Simulation summary

KLiF2 in P4/mmm | hybrid DFT (HSE06) | calculated smallest direct gap: 7.75 eV
hexagonal Pb₃PtRb in P6₃/mmc | r2SCAN+rVV10 | bulk modulus: 25 GPa
orthorhombic NiYb₂Si in Amm2 | DFT (PBE) | net magnetic moment μ: 0.00 μB/atom
pyrargyrite (Ag3SbS3) in R3c | DFT (PBE) | cell volume per atom: 23.8 Å3/atom; vs expt.: volume = 21.94 Å³/atom (diffraction)
orthorhombic HfSrO₃ in Cmcm | DFT (r2SCAN) | density ρ: 7.74 g/cc | cohesive energy (E_coh): 6.88 eV atom⁻¹; vs expt.: HfSrO3 (orthorhombic perovskite, Pnma): density = 7.6 g/cm³
NiSeO4 in Cmcm | a study of an altermagnet's splitting in HSE06 (with r2SCAN's k-mesh correction) (remark: from a coarse k-mesh) | average altermagnetic spin splitting (HSE06): 0.016 eV
orthorhombic AlNa₃P₂ in Ibam | hybrid DFT (HSE06) | calculated smallest direct gap: 2.36 eV
hexagonal InPd₂Th in P6₃/mmc | DFT (r2SCAN) | density ρ: 10.84 g/cc | decomposition energy (negative if stable): 5 meV per atom | cohesive energy (E_coh): 4.96 eV atom⁻¹ | total density of states (TDOS) at EF: 0.71 per eV per atom
monoclinic As₂O₅ in C2/c | DFT (r2SCAN) | net magnetic moment μ: 0.00 μB/atom
cubic RuSi₂ in Fm3̄m | DFT (r2SCAN) | cell volume per atom: 14.9 Å3/atom
tetragonal CuNi₂Co in P4/mmm | DFT (r2SCAN) | density ρ: 9.25 g/cc | decomposition energy (negative if stable): 32 meV per atom | cohesive energy (E_coh): 4.46 eV atom⁻¹ | total density of states (TDOS) at EF: 0.74 per eV per atom
orthorhombic ZnSnN2 in Pna21 | r2SCAN+rVV10 | net magnetic moment μ: 0.00 μB/atom
cubic MoRhF₆ in Fm3̄m | DFT (r2SCAN) | calculated energy gap: 0.00 eV
LiClO4·3H2O in P63mc | r2SCAN+rVV10 | cell volume per atom: 8.7 Å3/atom; vs expt.: volume = 9.38 Å³/atom (diffraction)
TlSr2MnO5 in Ima2 | r2SCAN+U | calculated smallest direct gap: 1.74 eV
rhombohedral YTlTe₂ in R3̄m | hybrid DFT (HSE06) | E_f: -1.25 eV atom⁻¹
hexagonal Mo₃B₂Se₉ in P6̄2m | r2SCAN+D4 | E_f: -0.51 eV atom⁻¹
monoclinic Pd₂I₃Cl in Pc | rev-vdW-DF2 | net magnetic moment μ: 0.00 μB/atom
cubic Rb₃Sb | HSEsol | calculated energy gap: 1.16 eV; vs expt.: band gap = 1.0 eV (β)
monoclinic RhPdTe₂Br₂ in C2/m | r2SCAN+rVV10 | E_f: -0.47 eV atom⁻¹
monoclinic SrNaN in C2/m | r2SCAN+rVV10 | calculated energy gap: 0.00 eV
monoclinic NiFeO₅As in C2/c | r2SCAN+U | density ρ: 4.77 g/cc
tetragonal BeCuEuSi₂ in P4/nmm | DFT (PBE) | density ρ: 5.91 g/cc | decomposition energy (negative if stable): 31 meV per atom | cohesive energy (E_coh): 4.05 eV atom⁻¹ | total density of states (TDOS) at EF: 0.43 per eV per atom
orthorhombic PbLuLi in Pnma | DFT (r2SCAN) | rigidity modulus: 42 GPa | Young's modulus of elasticity: 100 GPa